Computed values

In experiments on Li2SO4 (P21/c), the refractive index is 1.465 (at 589 nm, sodium D line) and the size of the birefringence is 0.01 (at 589 nm). HSE predicts that monoclinic Li$_2$SO$_4$ has an electronic dielectric constant of 2.16, a refractive index (RI) of 1.47, a birefringence Δn of 0.008, a normal-incidence reflectance below the band gap of 0.036 and a clamped-ion polarisability of 5.42 Å³ per formula unit.

HSE gives LaBa$_2$SbO$_6$ (Fm-3m) an electronic dielectric constant of 3.82, a refractive index (RI) of 1.96, a birefringence Δn of 0.000, a normal-incidence reflectance below the band gap of 0.105 and a clamped-ion polarisability of 18.8 Å³ per formula unit.

HSE predicts that V$_2$ZnBaO$_7$ (P2$_1$/c) has an electronic dielectric constant of 3.54, a refractive index (RI) of 1.88, a birefringence Δn of 0.118, a normal-incidence reflectance below the band gap of 0.093 and a clamped-ion polarisability of 17.1 Å³ per formula unit.

r²SCAN predicts that RuBa$_2$H$_6$ (Fm-3m) has an electronic dielectric constant of 4.15, an ε$_{ion}$ of 6.53, a refractive index (RI) of 2.04, a birefringence Δn of 0.000, a normal-incidence reflectance below the band gap of 0.117 and a clamped-ion polarisability of 15.8 Å³ per formula unit.

HSE predicts that Ca$_3$La$_3$B$_5$O$_{15}$ (P6$_3$mc) has an electronic dielectric constant of 3.26, a refractive index (RI) of 1.81, a birefringence Δn of 0.019, a normal-incidence reflectance below the band gap of 0.082 and a clamped-ion polarisability of 31.4 Å³ per formula unit.

HSE gives SnBeAsP (I2$_1$2$_1$2$_1$) an electronic dielectric constant of 10.2, a refractive index (RI) of 3.19, a birefringence Δn of 0.099, a normal-incidence reflectance below the band gap of 0.273 and a clamped-ion polarisability of 15.1 Å³ per formula unit.

In experiments on WS2 (3R, R3m), the electronic permittivity is 19 (in the basal plane, 298 K, derived from reflectance at 0.83 um). In experiments on WS2 (P63/mmc), the size of the birefringence is 1.31 (roughly, optically negative, for light of 1,550 nm, by spectroscopic ellipsometry, on exfoliated multilayer flakes). In experiments on WS2 (layered, uniaxial, P63/mmc), the refractive index is 2.44 (at 1550 nm, along c, spectroscopic ellipsometry). r2SCAN and r2SCAN+rVV10 gives WS$_2$ (P-6m2) an electronic dielectric constant of 10.2, an ε$_{ion}$ of 0.02, a refractive index (RI) of 3.19, a birefringence Δn of 1.391, a normal-incidence reflectance below the band gap of 0.273 and a clamped-ion polarisability of 10.1 Å³ per formula unit.

HSE predicts that BiSr$_3$P (Pnma) has an electronic dielectric constant of 7.78, a refractive index (RI) of 2.79, a birefringence Δn of 0.071, a normal-incidence reflectance below the band gap of 0.223 and a clamped-ion polarisability of 30.5 Å³ per formula unit.

HSE predicts that Cs$_2$SnN$_6$H$_{12}$ (P-3) has an electronic dielectric constant of 2.98, a refractive index (RI) of 1.73, a birefringence Δn of 0.051, a normal-incidence reflectance below the band gap of 0.071 and a clamped-ion polarisability of 21.5 Å³ per formula unit.

r²SCAN gives cubic RuSe$_2$ an electronic dielectric constant of 16.4, an ε$_{ion}$ of 4.38, a refractive index (RI) of 4.05, a birefringence Δn of 0.000, a normal-incidence reflectance below the band gap of 0.364 and a clamped-ion polarisability of 10.6 Å³ per formula unit.

HSE predicts that NiCN$_2$ (P6$_3$/mmc) has an electronic dielectric constant of 5.47, a refractive index (RI) of 2.34, a birefringence Δn of 1.068, a normal-incidence reflectance below the band gap of 0.161 and a clamped-ion polarisability of 5.60 Å³ per formula unit.

HSE predicts that C$_6$H$_4$CuN$_6$O$_4$ (C2/m) has an electronic dielectric constant of 2.83, a refractive index (RI) of 1.68, a birefringence Δn of 0.155, a normal-incidence reflectance below the band gap of 0.065 and a clamped-ion polarisability of 22.2 Å³ per formula unit.

r2SCAN and r2SCAN+rVV10 gives Ga$_2$CaTe$_4$ (Cccm) an electronic dielectric constant of 9.01, an ε$_{ion}$ of 5.64, a refractive index (RI) of 3.00, a birefringence Δn of 0.494, a normal-incidence reflectance below the band gap of 0.250 and a clamped-ion polarisability of 37.8 Å³ per formula unit.

r2SCAN+U and HSE06 predicts that CaV4O8 (C2/m) (remark: has imaginary modes) has an electronic dielectric constant of 4.54, a refractive index (RI) of 2.13, a birefringence Δn of 0.714, a normal-incidence reflectance below the band gap of 0.131, a clamped-ion polarisability of 21.3 Å³ per formula unit and a frequency of the highest polar LO mode of 764 cm-1.

In the lab, FePO4 (heterosite, Pnma) shows a refractive index of 1.91 (at 589 nm, greatest principal value, natural mineral, may contain Mn). r2SCAN+U and HSE06 predicts that monoclinic FePO$_4$ has an electronic dielectric constant of 3.08, an ε$_{ion}$ of 4.65, a refractive index (RI) of 1.75, a birefringence Δn of 0.034, a normal-incidence reflectance below the band gap of 0.075 and a clamped-ion polarisability of 8.13 Å³ per formula unit.

r2SCAN+rVV10 and HSE06 predicts that MnCs$_2$Se$_2$ (Ibam) has an electronic dielectric constant of 3.95, an ε$_{ion}$ of 3.32, a refractive index (RI) of 1.99, a birefringence Δn of 0.160, a normal-incidence reflectance below the band gap of 0.109 and a clamped-ion polarisability of 21.1 Å³ per formula unit.